DFT results

Q: What does RPBE give for Zr2HfGeO8 (space group Pmm2, no. 25)?
A: The calculated band-gap energy is 1.02 eV.

Task: estimate the vdW-DF-cx result for 1T-PtSe2 (space group P-3m1) (+2% biaxial strain in the (0001) plane).
Answer: calculated band-gap energy 0.00 eV
Experimentally, PtSe2 (1T, P-3m1) has a band gap of 0.62 eV (film, bilayer, scanning tunneling spectroscopy).

Q: What does DFT-LDA give for Si5GeN8 (space group Pm) (+3% biaxial strain in the (001) plane, other dimensions held)?
A: The calculated band-gap energy is 3.40 eV.

Task: estimate the HSEsol result for an atomically thin sheet of WSe2.
Answer: calculated band-gap energy 2.23 eV

Q: What does DFT-LDA give for SnGe2STe2 (space group Cm)?
A: The calculated band-gap energy is 0.56 eV.

Q: What does optB86b-vdW give for AlB2N3 (space group Cm) (at 4 GPa)?
A: The calculated band-gap energy is 2.18 eV.

Task: estimate the DFT (PBEsol) result for Pb2HfSr3O9 (space group Cmmm, no. 65).
Answer: calculated band-gap energy 0.69 eV

Q: What does HSE06 hybrid DFT give for NbTaO5 (space group P1, no. 1) (P1 ordered phase, 67% dissimilar pairs) (remark: doubtful: the cells may differ in a second way, such as a distortion that only some of them made, so their differences needn't come from the stated change)?
A: The calculated band-gap energy is 3.76 eV.

Task: estimate the PBE0@PBE result for ordered BiIn0.5Ga0.5O3 (space group P-6m2, no. 187) (under 3 GPa pressure).
Answer: calculated band-gap energy 3.01 eV

Task: estimate the HSE06@PBE result for ordered MgPb2S2.5Se0.5 (space group P3m1, no. 156).
Answer: calculated band-gap energy 1.88 eV

Q: What does DFT (PBEsol) give for CdB2HfO6 (space group R-3)?
A: The calculated band-gap energy is 3.87 eV.

Q: What does r2SCAN meta-GGA give for InGaAl2P4 (space group Pm)?
A: The calculated band-gap energy is 1.63 eV.

Q: What does PBE0 give for GaBNP (space group P-6m2, no. 187) (cell parameters taken from AlBNP)?
A: The calculated band-gap energy is 1.09 eV.

Task: estimate the DFT (PBEsol) result for zinc-blende AlAs (space group F-43m) (-1% biaxial strain in the (111) plane).
Answer: calculated band-gap energy 1.26 eV
In experiments on unstrained AlAs (F-43m), the band gap is 2.16 eV.

Task: estimate the HSE06@PBE result for ordered Sn0.25Ge0.75O2 (space group Immm, no. 71).
Answer: calculated band-gap energy 3.00 eV

Q: What does DFT (PBE) give for wurtzite GaN (space group P6_3mc, no. 186) ((11-20)-plane biaxial strain: +1.2%)?
A: The calculated band-gap energy is 1.51 eV.
In the lab, unstrained GaN (hexagonal, P63mc) shows a band gap of 3.4 eV.